First-principles data

- rutile NiF2 [P42/mnm]: r2SCAN+rVV10//rev-vdW-DF2 (remark: open d shells are described poorly without a U; only collinear orders in a small cell were searched) total magnetic moment per formula unit 0.00 μ_B, largest atomic magnetic moment 1.74 μ_B [measured: ordered moment 1.99 μB (rutile, powder, for Ni, neutron diffraction)]
- amorphous InGaZnO₄ generated with a cooling rate of 3 K/ps, In atom (with a share of the trapped electrons; neighbours O at 2.12, 2.22, 2.27 and 2.28 Å; nearest metal In at 2.82 Å; 4.11 Å from the defect) at interstitial H (charge -1; as a hydroxyl; nearest metals In at 2.3 Å, Ga at 2.5 Å, In at 2.5 Å, Ga at 2.8 Å and Zn at 3.0 Å): HSE06 on r2SCAN geometries (remark: such values missed their lab check, which had only other elements; a learned potential made the glass; metals trap two of the electrons, and in HSE06 such forms are almost never as stable as charge +1) nuclear quadrupole interaction constant C_Q(¹¹⁵In) -393 MHz, ηQ 0.28